Computed values

L11 CuPt [R$\bar{3}$m] / DFT-r2SCAN / phonon-limited in-plane resistivity ρ$_{ab}$ at 300 K: 2.851 μΩ-cm / phonon-limited resistivity along the c axis at 300 K: 4.928 μΩ-cm / EPC constant λ: 0.157 / electronic mean free path at T = 300 K: 27.88 nm
Sr2NI [R-3m] / DFT (LDA) / volume: 25.1 Å3/atom [measured: volume 26.69 Å³/atom (150 K, diffraction)]
zinc-blende ZnSe [F-43m], -1% biaxial strain in the (001) plane / PBEsol on HSE06 bands+SOC / electron mobility averaged over all directions at 300 K: 811.0 cm²/Vs / mean μ$_{e}$ in the strained plane at 300 K: 812.3 cm²/Vs / μ$_{n}$ (300 K, normal to strain plane): 808.4 cm²/Vs / p-type carrier mobility at 300 K (orientational average): 87.93 cm²/Vs / μ$_{p}$ (∥ strained plane, avg., 300 K): 94.98 cm²/Vs / μ$_{p}$ normal to the strained plane at 300 K: 73.82 cm²/Vs [measured: ZnSe (F-43m): hole mobility 28 cm²/(V s) (300 K, undoped); unstrained ZnSe (sphalerite, F-43m): electron mobility 540 cm²/(V s) (298 K)]
GaBAsSb [R3m], +1.6% (0001) biaxial strain / MACE-MPA-0 (machine-learned potential) / E(ε) − E(0): 4.837 meV atom⁻¹ / average in-plane stress (tensile positive): 2.241 GPa
B$_{2}$PN [Cm] / DFT-PBEsol (remark: doubtful) / average high-frequency dielectric constant: 8.403 / mean long-wavelength refractive index: 2.899
V [Im-3m] / DFT-PBEsol / bulk elastic modulus: 199 GPa [measured: bulk modulus 163 GPa (polycrystal, ultrasonic pulse-echo)]
cubic aluminum arsenide, +0.75% (110) biaxial strain / DFT-PBE (remark: without LO-TO splitting) / highest-frequency Γ mode without LO–TO splitting: 343 1/cm [measured: unstrained AlAs (zinc blende, F-43m): highest zone-centre phonon 363 cm⁻¹ (Raman)]
AgCu2Ge [Fm-3m] / DFT (LDA) / volume: 13.5 Å3/atom